- tetragonal Mo2V2FeCoGa2 [P-4m2], with the lattice vectors of Mo2Mn2FeCoGa2: r2SCAN (remark: doubtful) DOS within ~0.2 eV of E_F 0.643 states/eV per atom, spin polarization near E_F -50.82 %, highest spin moment of any atom 1.892 μ_B
- monoclinic C4H8N12Se6 [P21/c]: rVV10 density 2.710 g/cm³, average nearest-neighbor distance 1.353 Å, cell length a 7.446 Å, cell parameter along the b axis 11.82 Å, unit cell dimension c 11.73 Å, angle between the a and c axes of the conventional cell 124.1 deg
- rhombohedral PbZnTe2 [R-3m]: r2SCAN volume 28.8 Å³/atom
- orthorhombic BaCa2Cd [Cmcm]: r2SCAN elastic Debye temperature θ_D 144.5 K
- monoclinic Mg2V2O7 [C2/m]: PBEsol ε_s 43.5 [experimental value: Mg2V2O7 (P-1): static permittivity 10.5 (polycrystal, microwave dielectric measurement)]
- monoclinic C24H16S2 [P21/c], pressure: 0.5 GPa: SCC-DFTB+LJ (tight binding) calculated minimum direct energy gap 2.052 eV
- tetragonal Ta2Cr [I4/mmm]: SCAN DOS within ~0.2 eV of E_F 1.088 states/eV per atom, average Fermi velocity 3.852 10⁵ m/s
- trigonal CoPt [P-3m1], (0001)-plane biaxial strain: +1%, cell clamped out of plane: MS0 magnetic moment 1.13 Bohr magnetons per atom [experimental value: unstrained CoPt (L1_0, P4/mmm): saturation moment per atom 0.95 μB (sample only partially ordered, neutron diffraction)]